Calculated properties

GW (G0W0 from PBE) gives Au2BaP4 [No. 70] ((010) plane strained biaxially by -1%) (remark: doubtful: the k-points may have missed a band edge, or a crossing of bands) a calculated band gap of 0.64 eV.
HSE06 gives CuAgSb [No. 216] ((001) plane strained biaxially by -4.5%) a calculated band gap of 0.00 eV.
r2SCAN+SOC gives Ba2Ga2TaNbO10 [P-1] (+2.4% biaxial strain in the (001) plane) a calculated band gap of 3.55 eV.
r2SCAN predicts that Ga6InP7 [No. 160] ((0001) plane strained biaxially by +1%) has a calculated band gap of 1.43 eV.
DD-PBE0 gives Bi5SbWO12 [No. 1] ((010)-plane biaxial strain: +4.5%, cell clamped out of plane) a calculated band gap of 3.78 eV.
HSE03+SOC gives rock-salt tantalum carbide [No. 225] ((110) plane strained biaxially by +1.6%) a calculated band gap of 0.00 eV.
Measurements on Ga0.4Al0.6N (alloy, wurtzite, P63mc) find a band gap of 4.72 eV (film, 295 K, optical transmission). PBEsol+D3(BJ) predicts that ordered Ga0.4Al0.6N [No. 44] has a calculated band gap of 3.08 eV.
HSE06 predicts that CdAlAsTe [R3m] has a calculated band gap of 1.08 eV.
PBEsol predicts that NiInF6 [No. 148] (+3% [0001] uniaxial strain, lateral dimensions fixed) has a calculated band gap of 0.00 eV.
LMBJ gives Ruddlesden-Popper ZrBa2O4 (uniaxially strained by +1% along [100]) a calculated band gap of 4.05 eV.
B3LYP gives Ga3Ru [No. 136] a calculated band gap of 1.34 eV.
PBEsol gives InAlAsSb [Pmm2] (-2.4% biaxial strain in the (100) plane) a calculated band gap of 0.40 eV.
BLYP predicts that AlGa2ZnCa [No. 119] ((001) plane strained biaxially by +1.5%) has a calculated band gap of 0.00 eV.
r2SCAN gives AlCsSe2 [No. 15] a calculated band gap of 3.41 eV.
HSE06 gives Cd3MgSeTe3 [No. 160] a calculated band gap of 1.65 eV.
TASK gives BiLiRb2 [No. 63] a calculated band gap of 2.00 eV.
In experiments on Cu3Pt (disordered fcc (A1), Fm-3m), the band gap is 0 eV (metallic, no gap). HSE12s predicts that Cu3Pt [No. 166] has a calculated band gap of 0.00 eV.
PBEsol gives Cu3Si2 [No. 12] a calculated band gap of 0.00 eV.
HSE06 gives Zn2Cd2SeTe3 [No. 115] a calculated band gap of 1.61 eV.
PBEsol+DMFT gives In2CuAgNi2 [No. 156] a calculated band gap of 0.00 eV.
LDA predicts that Zn3LiRbO4 [No. 8] has a calculated band gap of 1.68 eV.
HSE06 predicts that LaFeF6 [Fm-3m] has a calculated band gap of 5.21 eV.
HSE06 predicts that Ni4RhTa [No. 216] has a calculated band gap of 0.00 eV.
HSE06 gives Ta2Ru2VN5 [P-6m2] a calculated band gap of 0.00 eV.